First-principles data

We ran revPBE on Fe₂Ni (space group Fm3̄m, no. 225) and found that its total magnetic moment per atom is 2.19 μ_B/atom.
We ran BLYP on Sr₂RuSnO₆ (space group I4/m, no. 87) (+1% biaxial strain parallel to (100)) (remark: not the ground state) and found that its total magnetic moment per atom is 0.20 μ_B/atom.
When ilmenite-type MnNiO₃ (ε_[11̄00] = +1.5%, uniaxial) is calculated with PW91 (remark: not the ground state), the total magnetic moment per atom is 1.00 μ_B/atom. In experiments on unstrained MnNiO3 (R-3), the saturation moment per atom is 0.088 μB (298 K, room temperature, not ground state).
We ran SCAN on Sr₂RuNbO₆ (space group P4/mmm, no. 123) (+3% biaxial strain parallel to (001)) and found that its total magnetic moment per atom is 0.00 μ_B/atom.
When Mg₃CoGe₂O₈ (space group P2₁/c, no. 14) is calculated with PBE+U, the total magnetic moment per atom is 0.21 μ_B/atom.
We ran GGA-PBEsol on KCoO₂ (space group Cmme, no. 67) ((110) plane strained biaxially by +2%, remaining dimensions unchanged) and found that its total magnetic moment per atom is 0.00 μ_B/atom.
When MnFeCo₆ (space group P4/mmm, no. 123) (+1.6% biaxial strain parallel to (110)) is calculated with vdW-DF-cx (remark: doubtful), the total magnetic moment per atom is 0.92 μ_B/atom.
When RbK₂Cr₈O₁₇ (space group Cm, no. 8) is calculated with r²SCAN, the total magnetic moment per atom is 0.61 μ_B/atom.
When CaHfCo5Ni5 (space group Cmm2) (-2.4% uniaxial strain along [010]) is calculated with LDA, the total magnetic moment per atom is 0.61 μ_B/atom.
When ZnFe₂Al₂O₇ (space group C2/c, no. 15) is calculated with PBE+U, the total magnetic moment per atom is 0.00 μ_B/atom.
When Ba₂CaFeO₄ (space group Pmmm, no. 47) is calculated with GGA-PBEsol, the total magnetic moment per atom is 0.43 μ_B/atom.
When VAsCl (space group Amm2, no. 38) (-3% biaxial strain parallel to (100)) is calculated with vdW-DF, the total magnetic moment per atom is 0.02 μ_B/atom.
We ran GGA-PBE on AgCrS₂ (silver chromium disulfide) (space group R3̄m, no. 166) and found that its total magnetic moment per atom is 0.00 μ_B/atom.
We ran LDA on HfTi₂VO₈ (space group Pm, no. 6) and found that its total magnetic moment per atom is 0.08 μ_B/atom.
We ran GGA-PBE on V₃Ni₅B₂ (space group P4/mbm, no. 127) and found that its total magnetic moment per atom is 0.36 μ_B/atom.
We ran LDA on Fe2CoPd (space group P2/m) and found that its total magnetic moment per atom is 1.85 μ_B/atom.
We ran GGA-PBEsol on CoAgCu2 (space group Pmm2) (+0.8% uniaxial strain along [001]) and found that its total magnetic moment per atom is 0.39 μ_B/atom.
We ran GGA-PBEsol on Mn₂TeSe (space group P6̄m2, no. 187) (at a pressure of 3 GPa) and found that its total magnetic moment per atom is 2.08 μ_B/atom.
When PdCrO₂ (space group C2/m, no. 12) (ε_[010] = +3%, uniaxial) is calculated with revPBE, the total magnetic moment per atom is 0.00 μ_B/atom.
We ran r²SCAN on L10 iron platinum and found that its total magnetic moment per atom is 1.77 μ_B/atom. As measured, it has a net moment of 1.7 μB/atom.
We ran GGA-PBEsol on SrCeH₆ (space group R3̄m, no. 166) (+3.38% shear deformation between [0001] and [11̄00]) and found that its total magnetic moment per atom is 0.02 μ_B/atom.
When BaSrFeBiSe₆ (space group F4̄3m, no. 216) is calculated with GGA-PBEsol, the total magnetic moment per atom is 0.31 μ_B/atom.
We ran RPBE on MnZnS2 (space group Cm) and found that its total magnetic moment per atom is 0.00 μ_B/atom.
When VO₂ (vanadium(IV) oxide) (space group I4/mmm, no. 139) is calculated with GGA-PBEsol, the total magnetic moment per atom is 0.32 μ_B/atom.